Calculated properties

Calculations on a substitutional Al impurity at the Si site (AlSi) (next to 9 Si, 2 Ti and 3 Zr) in orthorhombic ZrTiSi4 (F222) (substitution level 1/24) with PBEsol yield a density of states within about 0.4 eV of the Fermi level of 0.380 states/eV per atom.

With PBE+D3(BJ), we obtain for a substitutional Cl impurity at the Te site (ClTe) (site 1 of 3) in trigonal Hf2ZrSe3Te3 (P3m1) (8.33% Cl substitution) (remark: doubtful) a density of states within about 0.4 eV of the Fermi level of 0.250 states/eV per atom.

Calculations on cubic Ge7C (P-43m) with GFN1-xTB (tight binding) yield a density of states within about 0.4 eV of the Fermi level of 0.124 states/eV per atom.

With r2SCAN, we obtain for a neutral vacancy (VAs) in rhombohedral arsenic (supercell size: 32 atoms) a density of states within about 0.4 eV of the Fermi level of 0.240 states/eV per atom.

With PBE, we obtain for a substitutional Hf impurity at the Bi site (HfBi) in rhombohedral BiRuO3 (R3c) (substitution level 1/6) (remark: doubtful) a density of states within about 0.4 eV of the Fermi level of 0.565 states/eV per atom.

Calculations on a neutral Ir-on-Al antisite defect (IrAl) in tetragonal Al2Ir (P4/mmm) (supercell size: 24 atoms) with PW91 yield a density of states within about 0.4 eV of the Fermi level of 0.332 states/eV per atom.

Calculations on a substitutional Na impurity at the Hf site (NaHf) in orthorhombic HfZrC (Pmn2_1) (substitution level 1/8) with LDA yield a density of states within about 0.4 eV of the Fermi level of 0.676 states/eV per atom.

In the lab, Fe3Si (Fm-3m) shows an ordered moment of 1.2 μB (for Fe). Calculations on D03 triiron silicide with PBE yield a density of states within about 0.4 eV of the Fermi level of 0.808 states/eV per atom, a spin polarisation near the Fermi level of 31.51 % and a largest spin moment on one atom of 2.424 μB.

Calculations on S substituting for Sb (next to 1 Cd and 3 Sn) in CdSnSb2 (R3m) (1 in 14) with PBE+D3 yield a density of states within about 0.4 eV of the Fermi level of 0.297 states/eV per atom.

With SCAN, we obtain for a substitutional Sb impurity at the Bi site (SbBi) in hexagonal BiPd (P6_3/mmc) (25% Sb substitution) a density of states within about 0.4 eV of the Fermi level of 0.461 states/eV per atom.

With PBEsol, we obtain for Pd substituting for Ni (next to 8 Ni and 4 Pt) in FePt2Ni5 (P4/mmm) (5% Pd) a density of states within about 0.4 eV of the Fermi level of 1.245 states/eV per atom, a spin polarisation near the Fermi level of -39.97 %, a net spin moment of the cell of 26.54 μB and a largest spin moment on one atom of 2.920 μB.

With LDA, we obtain for cubic Y4Ge3 (I-43d) a density of states within about 0.4 eV of the Fermi level of 0.416 states/eV per atom.

Calculations on a neutral Ta-site vacancy (VTa) (site 2 of 2) in tetragonal Ta3NbC4 (I4/mmm) (supercell size: 32 atoms) with PBE yield a density of states within about 0.4 eV of the Fermi level of 0.310 states/eV per atom.

Calculations on AuSn (Cmcm) (under -1.5% of biaxial strain in the (11-20) plane) with optB88-vdW yield a density of states within about 0.4 eV of the Fermi level of 0.349 states/eV per atom.

Calculations on a substitutional Ge impurity at the Al site (GeAl) (next to 6 Al and 6 Zn) in monoclinic Zn2Al5 (C2/m) (6.67% Ge substitution) with PBEsol yield a density of states within about 0.4 eV of the Fermi level of 0.373 states/eV per atom.

Calculations on a neutral Al-on-Zn antisite defect (AlZn) in rhombohedral ZnAl (R-3m) (supercell size: 50 atoms) with optB86b-vdW (remark: doubtful: the k-mesh, or the interpolation on it, may be too coarse) yield a density of states within about 0.4 eV of the Fermi level of 0.316 states/eV per atom.

Calculations on TiVO4 (Pmn21) with PBE yield a density of states within about 0.4 eV of the Fermi level of 0.330 states/eV per atom, a spin polarisation near the Fermi level of 93.66 % and a largest spin moment on one atom of 1.108 μB.

With r2SCAN+D3(BJ), we obtain for trigonal PtSTe (P-3m1) a density of states within about 0.4 eV of the Fermi level of 0.387 states/eV per atom.

With r2SCAN, we obtain for Fe2CoRh (Fm-3m) a density of states within about 0.4 eV of the Fermi level of 0.552 states/eV per atom, a spin polarisation near the Fermi level of -55.12 % and a largest spin moment on one atom of 3.177 μB.

With r2SCAN, we obtain for a neutral Ge-site vacancy (VGe) in zinc blende SnGe (supercell size: 32 atoms) a density of states within about 0.4 eV of the Fermi level of 0.248 states/eV per atom.

With LDA, we obtain for TiTa3Al2C2 (P3m1) a density of states within about 0.4 eV of the Fermi level of 0.336 states/eV per atom.

Calculations on tetragonal Ta8BC3 (P422) with PBEsol yield a density of states within about 0.4 eV of the Fermi level of 0.425 states/eV per atom, a shear modulus (Hill average) of 158.7 GPa, a Young's modulus (Hill average) of 400.8 GPa, a highest zone-centre vibration of the computed cell of 566.5 cm⁻¹, an energy of mixing from Ta2B and Ta2C in the I4/mcm structure of -0.901 meV/atom and a Poisson's ratio (Hill average) of 0.263.

With PBEsol, we obtain for a substitutional Au impurity at the Cu site (AuCu) in rhombohedral IrCo2CuAl4 (R-3m) (substitution level 1/4) a density of states within about 0.4 eV of the Fermi level of 0.463 states/eV per atom, a spin polarisation near the Fermi level of -4.59 % and a largest spin moment on one atom of 0.169 μB.

Calculations on monoclinic HfWO4 (Pc) with PBE (remark: doubtful: the average over energy may be far from the value at the Fermi level itself, and can even change the other way) yield a density of states within about 0.4 eV of the Fermi level of 0.364 states/eV per atom.

With r2SCAN, we obtain for Sr substituting for La in LaPd2Sb2 (P4/nmm) (1 in 6) a density of states within about 0.4 eV of the Fermi level of 0.368 states/eV per atom.

Calculations on a substitutional Zr atom (ZrTa) in bcc elemental tantalum (12.5% Zr substitution) with r2SCAN yield a density of states within about 0.4 eV of the Fermi level of 1.337 states/eV per atom.

Calculations on orthorhombic Ni6CuAu5 (Pmm2) with PBE yield a density of states within about 0.4 eV of the Fermi level of 0.988 states/eV per atom and a largest spin moment on one atom of 0.422 μB.

Calculations on a substitutional Fe impurity at the Ni site (FeNi) in rhombohedral PtNiTe2 (R3m) (biaxial ε∥ = +1% on (0001), 25% Fe) with vdW-DF yield a density of states within about 0.4 eV of the Fermi level of 0.613 states/eV per atom, a spin polarisation near the Fermi level of -11.69 %, a net spin moment of the cell of 2.391 μB and a largest spin moment on one atom of 2.545 μB.

Calculations on HgReO3 (Pm-3m) with PBE yield a density of states within about 0.4 eV of the Fermi level of 0.551 states/eV per atom.

With PBE, we obtain for cubic LaIn3 (Pm-3m) a density of states within about 0.4 eV of the Fermi level of 0.458 states/eV per atom.

With PBE, we obtain for As substituting for C (site 2 of 3) in SiC (C2) (1 in 15) a density of states within about 0.4 eV of the Fermi level of 0.123 states/eV per atom.

With PBEsol, we obtain for orthorhombic CoPt2Ni (Cmmm) a density of states within about 0.4 eV of the Fermi level of 1.307 states/eV per atom, a spin polarisation near the Fermi level of -45.50 % and a largest spin moment on one atom of 1.870 μB.